Benchmark for CNGS (Ca3Ga3NbSi2O14)

### Static dielectric constant
| source | value | notes |
|---|---|---|
| hybrid DFT (HSE06) | 26.6 | calculated |
| DFT (r2SCAN) | 25 | calculated |
| measured | 17.5 | langasite type, single crystal, along a, 298 K |

### Density
| source | value | notes |
|---|---|---|
| hybrid DFT (HSE06) | 4.1 g/cm³ | calculated |
| r²SCAN+rVV10 | 4.17 g/cm³ | calculated |
| DFT (r2SCAN) | 4.13 g/cm³ | calculated |
| measured | 4.15 g/cm³ | langasite type, single crystal, 298 K |

### Lattice constant c
| source | value | notes |
|---|---|---|
| DFT (r2SCAN) | 4.98 Å | calculated |
| measured | 4.982 Å | single crystal, single-crystal X-ray diffraction |
| measured | 4.981 Å | langasite type, single crystal, colorless crystal, neutron diffraction |

### Lattice constant a
| source | value | notes |
|---|---|---|
| DFT (r2SCAN) | 8.097 Å | calculated |
| measured | 8.095 Å | single crystal, single-crystal X-ray diffraction |
| measured | 8.091 Å | langasite type, single crystal, colorless crystal, neutron diffraction |